Calculated properties

crystal  space group  case  theory  remark  calculated band gap [eV]  experiment
V$_4$AuC$_2$S  P-6m2  -  HISS  -  0.0  -
HfTiGe2Se8  I-4  -  HSE06  -  0.0  -
La$_3$AlO  Pm-3m  -  HSE06  -  0.0  -
Sr$_4$ZnIn  P4/mmm  (110) surface, 5.6 Å film  HSE06  -  0.0  -
Zr$_3$Ir$_2$PdAl$_3$  P-62m  -  HISS  -  0.0  -
ordered W$_{0.5}$Mo$_{0.5}$S$_2$  Cmm2  two-dimensional crystal, 1 layer  HSEsol  -  2.2  W0.5Mo0.5S2 (alloy, P63/mmc): optical gap = 1.87 eV (1 layer, reflectance contrast at room temperature)
Lu$_2$MoO$_6$  I-42m  (101) surface, 15.4 Å film  PBEsol  -  3.1  -
IrCo$_4$  I4/mmm  (001) surface, 8.5 Å film  HSE06  -  0.0  -
NbCo3  Pmmn  -  OFR2  -  0.0  -
Nb3Ni5Sb5  C2  (100) surface, 4.6 Å film  HSE06  -  0.0  -
TiCo$_2$Si  -  thin film exposing the (110) face, about 8 Å thick, with Rh for the outermost Co  HSE06  -  0.0  -
WCo$_5$  P-62m  -  PBEsol+DMFT  -  0.0  -
Y$_4$ScAg$_5$  P4/mmm  (110) surface, 7.4 Å film  HSE03  -  0.0  -
HgGeSe  P2$_1$/m  (100) surface, 15.7 Å film  HSE06  -  0.0  -
Pt2Pd3Zn2  -  (100) film, about 13 Å thick (on the ordered crystal's own axes), with Au for the outermost Pd  HSE06  -  0.0  -
Ge2SeTe  Pmc21  sheet, 2 layers  HSE06  doubtful: the cells may differ in a second way, such as a distortion that only some of them made, so their differences needn't come from the stated change  0.9  -